{"compound": "tetragonal RuNiGe2", "space_group": "#123", "system": "+3% biaxial strain in the (001) plane", "method": "GGA-PBE", "calculated band gap [eV]": 0.00}
{"compound": "cubic SrTiO3", "space_group": "#221", "system": "-0.5% uniaxial strain along [001]", "method": "LAK", "calculated band gap [eV]": 2.39, "experimental value": "unstrained SrTiO3 (perovskite, Pm-3m): band gap 3.25 eV (ellipsometry)"}
{"compound": "Ag2TaNbO6", "space_group": "R3", "method": "HSE06@PBE", "calculated band gap [eV]": 3.64}
{"compound": "cubic Na2YAuCl6", "space_group": "#225", "system": "at 2 GPa", "method": "HSE", "calculated band gap [eV]": 3.08}
{"compound": "cubic ordered Mg0.5Cd0.5", "space_group": "#227", "system": "on the lattice of LiCd", "method": "GGA-PBE", "calculated band gap [eV]": 0.00}
{"compound": "alpha-cristobalite SiO2", "space_group": "P41212", "method": "PW91", "calculated band gap [eV]": 5.80, "experimental value": "SiO2 (hexagonal, P3121): band gap 8.9 eV (direct)"}
{"compound": "cubic ordered Si0.875Ge0.125", "space_group": "#215", "method": "GW (G0W0@PBE)", "calculated band gap [eV]": 0.92}
{"compound": "trigonal W3ReS4Se4", "space_group": "#156", "method": "r2SCAN+D3(BJ)", "calculated band gap [eV]": 0.00}
{"compound": "CrBr3", "system": "sheet", "method": "SCAN", "calculated band gap [eV]": 2.62}
{"compound": "trigonal InAlPAs", "space_group": "#156", "system": "-0.8% biaxial strain in the (0001) plane", "method": "GGA-PBE", "calculated band gap [eV]": 0.63}
{"compound": "trigonal Ge2SbAlSe5", "space_group": "#156", "method": "HSE", "calculated band gap [eV]": 0.68}
{"compound": "α-PbO", "space_group": "P4/nmm", "system": "+2.25% biaxial strain in the (001) plane", "method": "LDA", "calculated band gap [eV]": 1.35, "experimental value": "unstrained PbO (α-PbO litharge, tetragonal, P4/nmm): band gap 1.92 eV"}
{"compound": "hexagonal NbReS4", "space_group": "#187", "system": "at 6 GPa", "method": "GGA-PBEsol", "calculated band gap [eV]": 0.00, "experimental value": "NbReS4 (alloy, P-6m2): optical gap 1.03 eV (1 layer, FTIR absorption onset)"}
{"compound": "orthorhombic SrSi6N8", "space_group": "#44", "system": "-4.5% uniaxial strain along [001], other dimensions held", "method": "r²SCAN", "calculated band gap [eV]": 3.91, "experimental value": "unstrained SrSi6N8 (Imm2): band gap 3.6 eV (powder, diffuse reflectance edge)"}
{"compound": "rhombohedral SnBiSbSe4", "space_group": "#160", "method": "HSE", "calculated band gap [eV]": 0.45}
{"compound": "monoclinic SbBiN2O", "space_group": "#9", "system": "+5.4% shear strain between [010] and [001]", "method": "LDA", "calculated band gap [eV]": 0.33}
{"compound": "rhombohedral ordered Ge0.25Si0.75", "space_group": "#160", "system": "+2.4% biaxial strain in the (0001) plane", "method": "PBE0", "calculated band gap [eV]": 1.60}
{"compound": "AlSb", "space_group": "F-43m", "method": "HSE", "calculated band gap [eV]": 1.75, "experimental value": "band gap 1.6 eV (zincblende, 0 K)"}
{"compound": "sphalerite (ZnS)", "method": "HSE", "calculated band gap [eV]": 3.24, "experimental value": "band gap 3.6 eV (β, 0 K)"}
{"compound": "alpha-Ga2O3", "system": "-1% uniaxial strain along [0001]", "method": "r²SCAN", "calculated band gap [eV]": 3.45, "experimental value": "unstrained Ga2O3 (α, corundum, R-3c): band gap 5.1 eV"}
{"compound": "rhombohedral LaSc2BiO6", "space_group": "#146", "method": "HSE", "calculated band gap [eV]": 4.21}
{"compound": "tetragonal Ba2ScTaO6", "space_group": "#123", "system": "+1.5% biaxial strain in the (110) plane", "method": "r2SCAN0", "calculated band gap [eV]": 3.28, "experimental value": "unstrained Ba2ScTaO6 (Fm-3m): band gap 4.66 eV (powder, diffuse reflectance)"}
{"compound": "monoclinic BiSbSeTe2", "space_group": "#8", "method": "PBE+D3(BJ)", "calculated band gap [eV]": 0.20}
{"compound": "orthorhombic BaSrSnTiO6", "space_group": "#47", "system": "+1% uniaxial strain along [001]", "method": "LDA", "calculated band gap [eV]": 2.40}